1. FeB-type titanium monosilicide [Pnma], +2.25% biaxial strain in the (001) plane, other dimensions held: PBE computed band gap Eg 0.0 eV [lab value: unstrained TiSi (Pnma): band gap = 0 eV (metallic, no gap)]
2. CsTlF3 [Fm-3m], +2% biaxial strain in the (001) plane, other dimensions held: LDA mean NN distance 2.435 Å, shortest Cs–neighbor distance in the first coordination shell 3.336 Å, maximum first-shell bond length around cesium 3.368 Å
3. Cd3Be3SSe5 [P3m1], -1.5% biaxial strain in the (0001) plane: PBE harmonic mean of the directional hole effective masses 0.399 m_0, E(ε) − E(0) 3.196 meV/atom, average in-plane stress (σxx + σyy)/2 (tensile > 0) -1.547 GPa
4. rutile GeO2 [P42/mnm], -4.5% uniaxial strain along [001], other dimensions held: HSE06@PBE computed minimum direct energy gap 4.072 eV [lab value: unstrained GeO2 (rutile, P42/mnm): optical gap = 5.35 eV (direct-allowed transition)]
5. CeYCo4Si4 [C2/m]: LDA formation energy from the elements -0.9 eV/atom
6. intermetallic ScSn2 [Fd-3m]: PET-MAD-S 1.6 (machine-learned potential) formation energy from the elements 0.1 eV/atom
7. aluminum tantalum chloride AlTaCl8 [P2]: r²SCAN+rVV10 computed band gap Eg 3.0 eV
8. KFe2As2 [I4/mmm], +1% uniaxial strain along [100]: SevenNet-0 (machine-learned potential) V/N 20 Å3/atom
9. NbTiGe2Si2 [C2], +1.6% biaxial strain in the (100) plane: PET-MAD-S 1.6 (machine-learned potential) E(ε) − E(0) 7.715 meV/atom, average in-plane stress (σxx + σyy)/2 (tensile > 0) 4.984 GPa
10. palladium(II) selenide [Fm-3m]: SCAN (remark: doubtful: it includes the strain energy of another functional's geometry) formation energy from the elements -0.2 eV/atom
11. lead germanide PbGe3 [P63mc]: PET-OMat-S (machine-learned potential) lowest zone-centre optic mode frequency (negative when imaginary) 26.63 cm-1
12. calcium zirconate [P4mm], on the lattice of PbZrO3: r2SCAN (remark: doubtful) harmonic mean of the directional hole effective masses 1.652 m_0
13. alpha-silicon nitride [P31c], +1.5% biaxial strain in the (0001) plane: GFN1-xTB (tight binding) E(ε) − E(0) 5.557 meV/atom, average in-plane stress (σxx + σyy)/2 (tensile > 0) 5.146 GPa
14. SrCaNi4As4 [C2/m], +2% uniaxial strain along [100]: PBE computed band gap Eg 0.0 eV
15. barium lead zirconium oxide BaPbZr2O6 [Pmm2], +3% biaxial strain in the (001) plane: HSE06@PBE computed minimum direct energy gap 4.542 eV
16. hafnium silicate [Cmmm]: RPBE+U harmonic mean of the directional hole effective masses 1.849 m_0
17. Zr2Hf2CN3 [R-3m], +1.5% biaxial strain in the (0001) plane: PET-OMat-S (machine-learned potential) E(ε) − E(0) 7.371 meV/atom, average in-plane stress (σxx + σyy)/2 (tensile > 0) 6.410 GPa
18. ZnHfSb2 [R3m]: PBEsol (remark: doubtful: the gap is so narrow that the bands may be inverted) electron effective mass m* 1.04 m_0
19. KO4Cl [I41/a]: PW91 V/N 15 Å3/atom [lab value: KO4Cl (Pnma): volume = 14.80 Å³/atom (120 K, diffraction)]
20. intermetallic MnFe2 [C2/m], +2.4% uniaxial strain along [001], other dimensions held: MACE-MPA-0 (machine-learned potential) E(ε) − E(0) 4.934 meV/atom, stress along the uniaxial loading direction (positive for tension) 5.764 GPa
21. CsHSO4 [P21/c], -1.5% biaxial strain in the (100) plane: PBE E(ε) − E(0) 0.832 meV/atom, average in-plane stress (σxx + σyy)/2 (tensile > 0) -0.303 GPa
22. niobium tin oxide NbSnO4 [Cmmm]: SevenNet-0 (machine-learned potential) G_VRH 66.56 GPa, Young's modulus E in the Hill approximation 178.0 GPa
23. ordered AlP0.5As0.5 [P-4m2]: PBEsol harmonic mean of the directional hole effective masses 0.290 m_0
24. PbSi5Ge6 [C2]: r2SCAN computed minimum direct energy gap 0.750 eV